Calculations on Ni8CuAg [P4/m] (on the lattice of Pt8CuAg) with DFT-r2SCAN yield a magnetic moment of 0.62 μB/atom. With DFT-HSE06, we obtain for manganese gold selenide (MnAuSe₄) [#10] (spins parallel) a magnetic moment of 0.56 μB/atom. Calculations on calcium iron molybdenum oxide (Ca₂FeMoO₆) [#123] (on the lattice of Sr2FeMoO6) with vdW-DF yield a magnetic moment of 0.34 μB/atom. Experimentally, unstrained Ca2FeMoO6 (B-site ordered monoclinic double perovskite, P21/c) has a saturation moment per atom of 0.36 μB (ceramic, 5 K, SQUID magnetometry). Calculations on Cs4RhO4 [C2/m] with N12 yield a magnetic moment of 0.33 μB/atom. With DFT-r2SCAN, we obtain for the Mn-Fe-Pd-Ni compound MnFe₂PdNi₂ [#47] (at 1.5 GPa) a magnetic moment of 0.00 μB/atom. Calculations on calcium vanadium oxide (Ca₃V₂O₇) [#139] with DFT-r2SCAN yield a magnetic moment of 0.17 μB/atom. Calculations on the Cr-Rh-Pt compound CrRh₆Pt [#123] with DFT-r2SCAN yield a magnetic moment of 0.05 μB/atom. Calculations on the Pt-Fe-Pd compound Pt₂FePd [#44] (on the lattice of Pt2FeCo) with DFT-HSE06 yield a magnetic moment of 1.10 μB/atom.